| crystal | symmetry | case | method | remark | work function [eV] | measured |
|---|---|---|---|---|---|---|
| barium monosilicide | Cmcm, orthorhombic | (100) surface, 10.1 Å thick film | DFT-PBE | - | 2.76 | - |
| 2H-tantalum disulfide | - | freestanding sheet, layer count 2 | AM05 | - | 5.91 | TaS2 (P63/mmc): work function 5.6 eV |
| Ti3Al | P63/mmc | (0001) surface, 11.5 Å film | DFT-PBEsol | - | 4.27 | - |
| Ni₂GeSi | Pmc2₁, orthorhombic | (010) surface, 11.3 Å thick film | DFT-PBEsol | - | 4.45 | - |
| MgNi | Pm3̄m, cubic | (110) surface, 10.6 Å thick film | DFT-PBEsol | - | 4.09 | - |
| WSTe | Pm, monoclinic | freestanding sheet, layer count 2 | r²SCAN+rVV10 | doubtful | 4.09 | - |
| NbSiC₂ | R3m, rhombohedral | (112̄0) surface, 8.0 Å thick film | DFT-PBE | - | 3.96 | - |
| Mn₂LaGe₂ | I4/mmm, tetragonal | (101) surface, 11.3 Å thick film | DFT-PBEsol | - | 4.54 | - |
| NiW | P4/mmm, tetragonal | (101) surface, 10.8 Å thick film | PW91 | - | 4.68 | - |
| CoAuTl2Al2 | R-3m | (11-20) surface, 8.4 Å film | DFT-PBE | - | 4.26 | - |
| manganese phosphide | - | slab cut parallel to the (100) plane, approx. thickness 8 Å, As instead of the outermost P | DFT-PBEsol | - | 4.72 | - |
| Ti₂Zr₃N₅ | C2/m, monoclinic | (100) surface, 14.2 Å thick film | DFT-PBEsol | - | 2.94 | - |